r2SCAN predicts that CuKSe<sub>3</sub>Ti (space group No. 63) has a B<sub>0</sub> of 38 GPa.
r2SCAN gives HfTiO4 (space group P21212) a magnetization M of 0.00 μB/atom.
Boltzmann equation in PET-MAD, on a structure that the potential relaxed and DFT didn't predicts that HgS<sub>2</sub>Zn (space group No. 156) (temperature: 300, grain: 20) has a proportion of lattice thermal conductivity due to interband phonon tunnelling at room temperature (Boltzmann transport, machine-learned interatomic potential) of 6.00 %, a four-phonon scattering fraction for heat-carrying phonons at room temperature (BTE, MLIP) of 24.0 %, a cutoff MFP giving half of the total lattice thermal conductivity at room temperature by the BTE with a machine-learned force field of 8.6 nm, a lattice thermal conductivity κ<sub>a</sub> at room temperature (Boltzmann transport, ML potential) of 1.91 W/m-K, a lattice thermal conductivity κ<sub>b</sub> at room temperature from BTE calculations with an ML potential of 1.91 W/m-K and a lattice contribution to the c-axis thermal conductivity at room temperature from Boltzmann transport theory with a machine learning potential (MLP) of 1.17 W/m-K.
r2SCAN gives the (201) surface plane of Mo<sub>4</sub>Nb (space group No. 12) an E<sub>vac</sub> − E<sub>F</sub> of 3.92 eV.
r2SCANh gives CaCd<sub>3</sub>O<sub>4</sub> (space group No. 65) a calculated min. direct gap of 1.54 eV, a ρ of 7.01 g/cm3 and an E<sub>hull</sub> (compound itself excluded from the hull) of 2 meV/atom.
r2SCAN gives Al<sub>4</sub>Mo<sub>2</sub>Y (space group No. 139) a magnetization M of 0.00 μB/atom.
HSE06 gives BaMn2O4 (space group P21/m) a highest Γ-point phonon frequency without LO–TO splitting (HSE06) of 659 cm-1, a HSE06 I<sub>IR</sub> of the most intense line of 2106 km/mol per formula unit, a HSE06 total integrated infrared absorption intensity per unit volume of 51.65 km/mol per Å³, a fraction of the total IR intensity in the strongest line (HSE06) of 42 % and a HSE06 frequency of the most intense IR mode of 466 cm-1.
perturbation theory (r2SCAN) predicts that tetragonal Tl2MgSiTe4 (space group I-42m) has an electronic contribution to the dielectric constant as entered in AMSET of 9.3.
r2SCAN gives LiTaSiO5 (space group P21/c) an average volume per atom of 11.9 Å^3/atom. Measurements on it find a volume of 11.91 Å³/atom (diffraction).
r2SCAN+DMFT at 600 K with no U on the anions, paramagnetic, from the conductivity under 0.5 eV gives NOTi<sub>3</sub> (space group No. 161) a ħω_p (DMFT, σ(ω) integrated from 0 to 0.5 eV) of 3.47 eV.
linear response in r2SCAN gives AlGeTi (space group No. 63) a λ<sub>ep</sub> of 0.31.
r2SCAN+rVV10 gives tetragonal Cu2MgSiTe4 (space group I-42m) an average volume per atom of 27.4 Å^3/atom.
r2SCAN gives the (101) surface of YPdAl (space group Pnma) an E<sub>vac</sub> − E<sub>F</sub> of 3.06 eV.
r2SCAN predicts that the (210) surface plane of SnV<sub>3</sub> (space group No. 223) has a surface formation energy of 1.98 J m⁻².
r2SCAN gives HgSb2 (space group P-3m1) an Allen-Dynes logarithmic average frequency ω<sub>ln</sub> calculated with the r2SCAN functional of 6.2 meV, a λ<sub>L</sub> (clean limit, r2SCAN) of 52 nm, a clean-limit coherence length (r2SCAN) of 316 nm, a relative width of the superconducting gap distribution on the Fermi surface (r2SCAN functional) of 30 % and a λ⟨ω²⟩ (r2SCAN) of 57 meV².
a learned potential, Reuss's bound at 300 K, on a structure that the potential relaxed and DFT didn't predicts that BCuS<sub>2</sub> (space group No. 122) has a bulk modulus in the Reuss approximation at room temperature computed with a machine-learned force field of 117.3 GPa.
r2SCAN gives the (101) surface plane of O<sub>7</sub>Sc<sub>5</sub> (space group No. 12) a surface formation energy of 1.28 J m⁻².
a photodiode's simulation (drift-diffusion, with HSE06's gap and AMSET on r2SCAN's bands) predicts that Hg<sub>3</sub>S<sub>4</sub>Zn (space group No. 215) has a PD bandwidth of 11.90 GHz, a bandwidth-efficiency product of 11.90 GHz, a saturation photocurrent per unit area of 799.3 A/cm² and a photodiode quantum efficiency (QE) at 355 nm of 100 %.
Boltzmann equation in r2SCAN+rVV10 gives sulvanite-type Cu<sub>3</sub>TaTe<sub>4</sub> a relative coherence contribution to the lattice thermal conductivity at room temperature (BTE, r2SCAN) of 1.02 %, a max-to-min anisotropy ratio of the phonon thermal conductivity at room temperature from r²SCAN BTE calculations of 1.00, a lowest directional κ<sub>L</sub> at room temperature (r2SCAN, phonon BTE) of 5.00 W/m-K, a mean relative phonon linewidth at room temperature (BTE, r2SCAN) of 1.03 % and an orientation-averaged phonon thermal conductivity at room temperature from r²SCAN Boltzmann transport calculations of 5.00 W/m-K.
r2SCAN predicts that Ni<sub>2</sub>Sc<sub>3</sub> (space group No. 139) has a r2SCAN resistivity of a square wire of width 8 nm at room temperature of 30.3 μΩ-cm.
r2SCAN predicts that Hf<sub>6</sub>NO<sub>2</sub> (space group No. 162) has a magnetization M of 0.00 μB/atom.
HSE06 predicts that Mg<sub>2</sub>S<sub>4</sub>TeZn<sub>3</sub> (space group No. 119) has a calculated electronic band gap of 1.89 eV.
r2SCAN+U predicts that Mg<sub>9</sub>O<sub>24</sub>V<sub>10</sub> (space group No. 2) has an E<sub>form</sub> of -2.68 eV/atom.
HSE06 gives MgZn4O5 (space group C2/m) an average volume per atom of 9.7 Å^3/atom.
HSE06+D3 gives SrBi2Te4 (space group R-3m) (remark: with a line 73% as strong at 52 cm⁻¹) a position of the strongest Raman peak (HSE06) of 120 cm-1.
r2SCAN predicts that rocksalt HgS (space group No. 225) has a B<sub>0</sub> of 78 GPa. In experiments on HgS (P3221), the bulk modulus is 19.4 GPa (powder, high-pressure X-ray diffraction to 20 GPa).
isotropic Eliashberg theory in PBEsol predicts that Y6Ag2In (space group Immm) has a superconducting critical temperature T<sub>c</sub> from the isotropic Eliashberg equations of 0.5 K.
r2SCAN gives the (102) surface plane of BeS<sub>4</sub>Zn<sub>3</sub> (space group No. 121) a valence band maximum below the vacuum level of 6.44 eV.
HSE06 gives half-Heusler LuNiSb (temperature: 300) a HSE06 κ<sub>ph</sub>(300 K) along the crystallographic c axis from the Peierls–Boltzmann equation of 10.84 W/m-K. Measurements on it find a thermal conductivity of 5.9 W/(m K) (polycrystal, 300 K, less the electrons' part, laser flash).
r2SCAN+rVV10 gives Ge<sub>2</sub>Sc<sub>7</sub>Te<sub>2</sub> (space group No. 44) a shear modulus G of 44 GPa and a Young's modulus of elasticity of 111 GPa.
r2SCAN gives AuIn<sub>2</sub>La (space group No. 139) a B<sub>0</sub> of 63 GPa.
r2SCAN predicts that the (110) surface plane of HfO<sub>6</sub>Si<sub>2</sub> (space group No. 15) has a surface formation energy of 1.02 J m⁻².